DFT results

In₃Hf₅ (110) [#123] (8.7 Å film) was studied in MACE-MPA-0 (machine-learned potential), where its surface formation energy equals 1.43 J/m^2.
Within DFT-HSE06, In₂Fe₆B [#189] is found to have a net magnetization of 1.86 μ_B/atom.
Within SOGGA, Lu substituting for Sc in BaSc2Ni9 [R-3m] (25% Lu) (remark: doubtful) is found to have a total spin magnetic moment of the cell of 1.373 Bohr magnetons.
Within DFT (LDA), neutral antisite S on the Sn sublattice in SnPbSTe [#2] (32-atom cell, from the pure elements) (remark: doubtful: it includes the strain energy of another functional's geometry) is found to have an E_form of 1.32 eV.
InNb₂Ti₂ [#12] was studied in DFT-PBEsol, where its V/N equals 17.8 Å^3/atom.
The neutral Se vacancy (site 7 of 8) in a sheet of Mo₅Se₈Te₂ (30-atom cell, from the pure elements) was studied in DFT (LDA) (remark: doubtful: it includes the strain energy of another functional's geometry), where its E_form equals 3.17 eV.
The neutral Ta vacancy (site 1 of 2) in Ta₃ZrC₄ [#139] (40-atom cell) was studied in WC, where its near-Fermi-level density of states (DOS, window half-width ≈ 0.4 eV) equals 0.266 states/eV per atom.
Within HSE06+D3, a two-dimensional crystal of CuP₂BiSe₆ [#148] (1 layer) is found to have a calculated bandgap of 2.36 eV. As measured, bulk CuP2BiSe6 (P-31c) has a band gap of 1.2 eV (powder, 295 K, diffuse reflectance).
Mg2Pt5P2 [P4/mmm] was studied in HSE03, where its calculated bandgap equals 0.00 eV.
Within r2SCAN+SOC, NbVMo2B4 [Amm2] is found to have a near-Fermi-level density of states (DOS, window half-width ≈ 0.4 eV) of 0.402 states/eV per atom.
Ga₂BaGe₂ (10-11) [#164] (6.7 Å film) was studied in DFT (LDA), where its near-Fermi-level density of states (DOS, window half-width ≈ 0.2 eV) equals 0.135 states/eV per atom.
Within rev-vdW-DF2, BiScSb₂S₆ [#8] (remark: doubtful) is found to have a directional harmonic mean hole mass ⟨1/mh*⟩⁻¹ of 0.422 m_0.
Within DFT-r2SCAN, BiCa₄Te₂Br [#66] is found to have a lattice parameter along the a axis of 9.027 angstrom, a b of 12.68 angstrom, a unit-cell parameter c of 9.048 angstrom, a calculated density of 4.517 g/cm^3, a mean NN distance of 3.145 angstrom and an avg. distance from Bi to its 6 NNs of 3.138 angstrom.
A slab cut parallel to the (100) plane of GaPd₂Y (about 7 Å thick) was studied in DFT-PBEsol, where its workfunction equals 4.40 eV.
Neutral C at an interstitial site in Ti₃B₂ [#127] (30-atom cell) was studied in DFT (LDA), where its near-Fermi-level density of states (DOS, window half-width ≈ 0.4 eV) equals 0.874 states/eV per atom.
Sb on the Bi site (6-fold site) in Bi₄Ba₃Li₄ [#12] (1 in 12) was studied in DFT-r2SCAN, where its substitutional energy equals -0.32 eV.
The (100) surface of AuCu2Zn [I4/mmm] (5.6 Å film) was studied in PET-MAD-S 1.6 (machine-learned potential), where its surface formation energy equals 1.39 J/m^2.
Within HSE12s, Al₂FeZr₆ [#189] is found to have a near-Fermi-level density of states (DOS, window half-width ≈ 0.4 eV) of 0.833 states/eV per atom.
Co on the Mg site in magnesium monoxide (1 in 27) was studied in DFT-HSE06, where its calculated ε(lowest unoccupied) − ε(highest occupied) equals 3.663 eV, its total spin magnetic moment of the cell equals 3 Bohr magnetons and its largest local magnetic moment (spin contribution) equals 2.685 Bohr magnetons.
Within BLYP, a neutral Sc vacancy (site 2 of 2) in YSc3Al2N6 [P2/m] (24-atom cell, from the pure elements) (remark: doubtful: it includes the strain energy of another functional's geometry) is found to have an E_form of 7.47 eV.
Neutral antisite Sn on the Ge sublattice (4-fold site) in SnZn₄La₂Ge₃ [#115] (30-atom cell) was studied in DFT-r2SCAN, where its near-Fermi-level density of states (DOS, window half-width ≈ 0.4 eV) equals 0.376 states/eV per atom.
Within DFT-HSE06, NiRhNb (010) [#38] (3.6 Å film) is found to have a workfunction of 4.08 eV.
ZrTi3N4 [I4/mmm] was studied in r2SCAN+rVV10, where its formation energy equals -1.97 eV per atom.
Within DFT-HSE06, the (110) surface of Ca2ZnGa6 [C2/m] (15.1 Å film) (remark: doubtful: it includes the strain energy of another functional's geometry) is found to have a surface formation energy of 0.79 J/m^2.
Neutral antisite As on the Nb sublattice (site 3 of 5) in Nb₇TaAsP₇ [#3] (32-atom cell) was studied in DFT-r2SCAN, where its mean radial displacement of the defect's first coordination shell (positive outward) equals 0.063 angstrom and its maximum change in position of a host atom equals 0.121 angstrom.
Se substituting for Te (site 2 of 2) in La6GeTe3S2 [C2/m] (1 in 9) was studied in DFT-PBEsol, where its near-Fermi-level density of states (DOS, window half-width ≈ 0.4 eV) equals 0.476 states/eV per atom.
CdK₂Cs₂P₂ [#166] was studied in WC, where its V/N equals 39.2 Å^3/atom.
The neutral C vacancy (site 2 of 6) in Si₂C₃ [#8] (50-atom cell) was studied in DFT-HSE06, where its calculated ε(lowest unoccupied) − ε(highest occupied) equals 0.578 eV.
Sn substituting for P (8-fold site) in WP2 [C2/m] (1 in 24) was studied in SOGGA, where its near-Fermi-level density of states (DOS, window half-width ≈ 0.4 eV) equals 0.336 states/eV per atom.
The (010) surface of Y2ZnSn [P21/m] (8.4 Å film) was studied in DFT-PBEsol, where its calculated bandgap equals 0.00 eV.
Pd on the Cu site in copper(II) metasilicate [#51] (1 in 6) was studied in DFT-PBEsol (remark: not the ground state; doubtful: the run may have ended in a false, metastable or unconverged electronic or spin state), where its total spin magnetic moment of the cell equals 1.031 Bohr magnetons.
A neutral Ga vacancy in La8AgGa2 [P-1] (33-atom cell, from the pure elements) was studied in DFT (LDA) (remark: doubtful: it includes the strain energy of another functional's geometry), where its E_form equals 1.65 eV.